Calculated properties

## Mo₂B [P3̄1m, trigonal]
r²SCAN results
volume: 13 Å³ per atom
measured: Mo2B (I4/mcm): volume = 12.15 Å³/atom (diffraction)

## BaSrMgS₂I₂ [Cmcm, orthorhombic]
r²SCAN results
volume: 31 Å³ per atom

## Ti3Cr2C2N3 [R3m]
PBEsol results
volume: 9 Å³ per atom

## ordered Zr₀.₅Ti₀.₅PdSi [P4̄m2, tetragonal], P4̄m2-ordered, unlike-pair fraction 67%
r²SCAN results
volume: 18 Å³ per atom

## WSn₃S₃Se₅ [Pm, monoclinic]
r²SCAN+rVV10 results
volume: 25 Å³ per atom

## Rh₂GaAs [Pmc2₁, orthorhombic]
PBEsol results
volume: 15 Å³ per atom

## Sr2CoVO6 [Fm-3m]
vdW-DF3-opt2 results
volume: 11 Å³ per atom

## ordered HgS₀.₅Te₀.₅ [R3m, rhombohedral]
SevenNet-l3i5 (machine-learned potential) results
volume: 32 Å³ per atom

## K₂CdSiTe₄ [Fmm2, orthorhombic], under biaxial strain of +1.5% in the (010) plane
r²SCAN+rVV10 results
volume: 33 Å³ per atom

## FeGe2 [I4/mcm]
rSCAN results
volume: 14 Å³ per atom

## La3Pd4Hg4 [Immm]
r²SCAN results
volume: 23 Å³ per atom

## Zr₆AlSnC₂ [Fm3̄m, cubic]
MACE-MPA-0 (machine-learned potential) results
volume: 19 Å³ per atom

## MnNiGa₄ [P4/mmm, tetragonal]
PBEsol results
volume: 14 Å³ per atom

## CaAuBi [P6₃/mmc, hexagonal], pressurized to 8 GPa
r²SCAN+D3(BJ)-ATM results
volume: 23 Å³ per atom
measured: CaAuBi (F-43m) at ambient pressure: volume = 26.80 Å³/atom (diffraction)

## NaCdF₃ [R3c, rhombohedral], +1% strain applied along the [112̄0] axis
r²SCAN results
volume: 14 Å³ per atom

## ordered Sc₃Hf₀.₅Zr₀.₅O [Cm, monoclinic]
MS0 results
volume: 19 Å³ per atom

## LiNbPt2 [P4/mmm]
PBEsol results
volume: 14 Å³ per atom

## Pt₂Hg₃Se₂Te₃ [C2/m, monoclinic]
PET-OMat-S (machine-learned potential) results
volume: 25 Å³ per atom

## K2NiH4 [I4/mmm]
LDA results
volume: 12 Å³ per atom

## U3O8 [Cmmm], +1.5% biaxial strain in the (010) plane
PBEsol results
volume: 15 Å³ per atom
measured: unstrained U3O8 (C222): volume = 15.08 Å³/atom (diffraction)

## Th₂CrSnN₂As₂ [P4̄m2, tetragonal]
PBEsol results
volume: 19 Å³ per atom

## Cs2Sr2PAs [P4mm]
r²SCAN results
volume: 40 Å³ per atom

## ferberite (FeWO₄), under biaxial strain of +1.5% in the (001) plane
PBEsol results
volume: 11 Å³ per atom
measured: unstrained FeWO4 (P2/c): volume = 11.26 Å³/atom (diffraction)

## A15 Ti₃Ir, +2% strain applied along the [001] axis
r²SCAN+SOC results
volume: 16 Å³ per atom
measured: unstrained Ti3Ir (Pm-3n): volume = 15.71 Å³/atom (diffraction)

## stannite Cu2ZnSiTe4 [I-42m], +1.6% biaxial strain in the (001) plane
PBEsol results
volume: 26 Å³ per atom

## Li2SiSe3 [Cmc21]
HSE06 results
volume: 23 Å³ per atom

## NbW₂Re₄ [I4mm, tetragonal]
PET-MAD-S 1.6 (machine-learned potential) results
volume: 15 Å³ per atom

## Nb₂CSe₂ [P3̄m1, trigonal]
optB88-vdW results
volume: 18 Å³ per atom

## ScCl3 [C2/m], at 2 GPa
rev-vdW-DF2 results
volume: 23 Å³ per atom
measured: ScCl3 (R-3) at ambient pressure: volume = 26.11 Å³/atom (293 K, diffraction)

## LiZrNiIn [P4/nmm, tetragonal]
PBEsol results
volume: 16 Å³ per atom

## PdAg₂CuIn₂ [P3m1, trigonal]
SOGGA results
volume: 17 Å³ per atom

## PuRh₂Si₂ [I4/mmm, tetragonal], under biaxial strain of +2% in the (100) plane
MACE-MPA-0 (machine-learned potential) results
remark: not the ground state
volume: 17 Å³ per atom